First-principles data

Task: estimate the PBEsol+DMFT result for the In_Ga defect (9-fold site) in Ga5 Mn1 in I4/mcm (1/20 substitution).
Answer: max. long-lived d moment (PM state) 2.220 μB and largest equal-time local magnetic moment of any d shell 2.760 μB

Task: estimate the HISS result for the (110) surface of Sc2InAlN4 in P4mm (11.1 Å film).
Answer: theoretical Eg 2.36 eV

Q: What does PBEsol give for the Sb_Ge defect (next to 2 Ge and 2 Si) in ordered Si0.5Ge0.5 in R3 (1/16 substitution)?
A: The substitution energy E_sub is 0.51 eV.

Q: What does PBEsol give for the (100) facet of C2 La3 Si2 in I4/mmm (film thickness 5.7 Å)?
A: The theoretical Eg is 0.00 eV.

Q: What does HISS give for the Ge_As defect (site 2 of 2) in a sheet of As2 O3 (1/8 substitution) (remark: doubtful)?
A: The theoretical width of the largest electronic gap close to EF is 2.859 eV.

Q: What does PBEsol give for the v_O⁰ defect (site 2 of 2) in O6 Ti2 V1 in P42/mnm (36-atom cell, chemical potentials of the pure elements)?
A: The E_form is 3.78 eV.

Q: What does GLLB-SC give for Cd1 Pb1 S4 Sn2 in Pm?
A: The conduction-band effective mass is 0.23 m_e.

Task: estimate the HSE06 result for Ba1 Cu1 O2 in P3121.
Answer: average DOS within approximately ±0.4 eV of the Fermi level 0.351 states/eV per atom

Task: estimate the PBEsol result for the Mg_Zn⁰ defect (site 1 of 2) in ordered Mg0.5Zn1.5SiO4 in C2 (simulation box of 28 atoms).
Answer: theoretical width of the largest electronic gap close to EF 3.183 eV and theoretical energy separation between the highest filled and lowest empty states 3.183 eV

Task: estimate the r2SCAN result for the (100) facet of Cu1 Ti1 W1 in P4/nmm (film thickness 6.3 Å).
Answer: work function 3.94 eV

Q: What does PBEsol give for La1 O2 Sc1 in C2/m?
A: The average volume per atom is 19.0 Å³ per atom.

Q: What does PBEsol give for cotunnite-type MnF2 in Pnma (remark: not the ground state)?
A: The average volume per atom is 10.9 Å³ per atom.
When MnF2 (P42/mnm) is measured, the volume is 13.11 Å³/atom (diffraction).

Q: What does PBEsol+U give for NaBiTi2O6 in P4mm?
A: The theoretical width of the largest electronic gap close to EF is 2.884 eV and the theoretical energy separation between the highest filled and lowest empty states is 2.884 eV.
In the lab, Na0.5Bi0.5TiO3 (alloy, R3c) shows an optical gap of 3.03 eV (ceramic, UV-visible).

Task: estimate the PBEsol result for the (110) facet of Hf1 S1 in I41md (film thickness 11.9 Å).
Answer: work function 2.97 eV

Task: estimate the HISS result for the (100) facet of Sb1 Sc4 Te3 in I4/mmm (film thickness 5.8 Å).
Answer: theoretical Eg 0.00 eV

Q: What does SevenNet-l3i5 (machine-learned potential) give for the V_Si⁰ defect (6-fold site) in Ni3 Si4 in P-1 (Ni-rich limit, 35-atom supercell)?
A: The E_form is 0.88 eV.